First-principles data

Y6InSnC2 (space group Fm-3m) / MACE-MPA-0 (machine-learned potential) (remark: without LO-TO splitting) / ω_max(Γ): 450 cm⁻¹
In7Pb2 (space group P-31m) / r2SCAN (remark: without LO-TO splitting) / ω_max(Γ): 105 cm⁻¹
α-WP2, +3% biaxial strain in the (100) plane / PET-OMat-S (machine-learned potential) (remark: without LO-TO splitting) / ω_max(Γ): 460 cm⁻¹; vs experimental value: unstrained WP2 (C2/m): highest zone-centre phonon = 508 cm⁻¹ (single crystal, Raman scattering)
Al3As2Sb (space group Pmn2_1) / r2SCAN (remark: without LO-TO splitting) / ω_max(Γ): 376 cm⁻¹
Zr2TiAu (space group P4/mmm), -0.8% biaxial strain in the (100) plane / HSE06 (remark: without LO-TO splitting) / ω_max(Γ): 247 cm⁻¹
LiSrP (space group P-6m2), +1.2% biaxial strain in the (11-20) plane / CHGNet 0.3.0 (machine-learned potential) (remark: without LO-TO splitting) / ω_max(Γ): 364 cm⁻¹
rutile-type RuO2 / MACE-MPA-0 (machine-learned potential) (remark: without LO-TO splitting) / ω_max(Γ): 571 cm⁻¹; vs experimental value: highest zone-centre phonon = 715 cm⁻¹ (rutile, B2g, highest of Raman-active modes only, Raman scattering)
ordered Ta0.5Nb0.5SiC2 (space group P3m1), -1.5% biaxial strain in the (10-10) plane / r2SCAN (remark: without LO-TO splitting) / ω_max(Γ): 765 cm⁻¹